Calculated properties

At the PBEsol level, ordered Na0.5Li0.5YO2 (C2) shows a ΔEf of -2.91 eV per atom.
According to r²SCAN+D4, BiCl3 (Cmcm) has a volume of 25.4 Å³ per atom. In the lab, BiCl3 (Pna21) shows a volume of 27.58 Å³/atom (diffraction).
At the r²SCAN+rVV10 level, AgCd2InSe4 (Pmn21) shows an effective mass of electrons of 0.09 m0.
According to r²SCAN+rVV10, MgNbC2O5 (C2/m) has an ε(0) of 12.0.
At the r2SCAN level, AgC4N3 (Ima2) shows a D_calc of 2.63 g cm⁻³, a formation energy with respect to competing phases of 506 meV/atom and an atomization energy per atom of 5.46 eV per atom.
At the r²SCAN+rVV10 level, Hg3I (Cmmm) shows a lowest plasma energy ħω_p over all polarisations of 1.66 eV, a solar absorptance of a flat surface of 54 %, a −Re(ε)/Im(ε) at a wavelength of 633 nm of 0.00, a R(633 nm) of 48 %, a T_vis (daylight, 10 nm thick film) of 23 % and an absolute reflectance anisotropy between polarizations at 633 nm of 13 points.
According to r2SCAN, LaYTc4Si4 (P4/mmm) (remark: the magnetic order is undecided) has a site magnetic moment (max.) of 0.32 Bohr magnetons, a magnetisation μ0M of 0.00 T, an unsigned degree of spin polarisation at EF of 0.0 % and a min(E_non-FM) − EFM of -1 meV per magnetic atom.
According to HSE06, PH4Br (P4/nmm) has a calculated lowest direct bandgap of 5.42 eV.
According to r2SCAN, LiScZnP2 (P3m1) has a D_calc of 3.54 g cm⁻³, a formation energy with respect to competing phases of 54 meV/atom and an atomization energy per atom of 3.79 eV per atom.
According to Boltzmann equation in PET-MAD, on a structure that the potential relaxed and DFT didn't, ZnIn2SnN4 (I-42m) (temperature: 300) has an average phonon thermal conductivity at 300 K from Boltzmann transport with an ML potential of 49.61 W/mK, a MLIP-BTE lattice thermal conductivity κL in the best-conducting direction at 300 K of 51.31 W/mK, a min. principal κL (300 K, BTE, MLIP) of 48.77 W/mK, a ratio of κL along the most conductive direction to that along the least conductive at 300 K (Boltzmann transport, ML interatomic potential) of 1.05, a MLIP-BTE average κ_lat at 300 K with no isotope scattering of 53.44 W/mK and a mode-averaged relative phonon linewidth ⟨Γ/ω⟩ (MLFF + BTE, 300 K) of 0.4 %.
According to r2SCAN, La3O3(BO3) (Cmc21) has a dh of 2.0 pC/N, a minimum principal strain per unit electric field along the polar axis of -0.2 pC/N, a maximum shear-mode piezoelectric charge coefficient of 7.5 pC/N and a maximum thickness-shear mode (TSM) coupling k² of 0.7 %.
At the r2SCAN level, Cs2LiBiO4 (Cmc21) shows a net magnetic moment μ of 0.00 μB/atom.
At the r²SCAN+rVV10 level, Tl4HfSe4 (P-43m) shows a ΔEf of -0.70 eV per atom.
At the r²SCAN+rVV10 level, Sr2P2S6 (P21/c) shows a ΔEf of -1.34 eV per atom.
According to HSE06, Al2Te5 (C2/m) has a calculated band gap Eg of 1.43 eV.
According to PBEsol, Li2CoRhO4 (R-3m) has a net magnetic moment μ of 0.00 μB/atom.
According to r²SCAN+rVV10, ZrOF2·3H2O (Cmcm) has an ε(0) of 9.7.
At the r²SCAN+rVV10, averaged at 300 K level, Mg3Ga4Se4S5 (P-3m1) shows an average hole effective mass of 2.39 m0.
At the r2SCAN level, Al3BC3 (P63/mmc) shows a calculated band gap Eg of 2.14 eV.
According to r2SCAN, rhombohedral perovskite CsGeBr3 has an optical dielectric constant of 5.07.
According to r²SCAN+rVV10, Ba5CdC12O12N12 (R-3) has a D_calc of 4.04 g cm⁻³, a formation energy with respect to competing phases of -1 meV/atom and an atomization energy per atom of 5.99 eV per atom.
At the r2SCAN level, YAgS2 (Pnma) shows a net magnetic moment μ of 0.00 μB/atom.
According to r2SCAN, InVO4 (I41/amd) has an optical dielectric constant of 4.44, a min. optical phonon freq. of 47 cm-1, a highest phonon frequency at Γ with the non-analytical term correction of 953 cm-1 and a width of the negative-permittivity region between 770 and 1250 cm⁻¹ of 156 cm-1.
At the r²SCAN+rVV10 level, matlockite (PbClF) shows a D_calc of 7.24 g cm⁻³, a formation energy with respect to competing phases of -47 meV/atom and an atomization energy per atom of 3.86 eV per atom. Measurements on PbClF (P4/nmm) find a density of 7.05 g/cm³ (tetragonal, 298 K).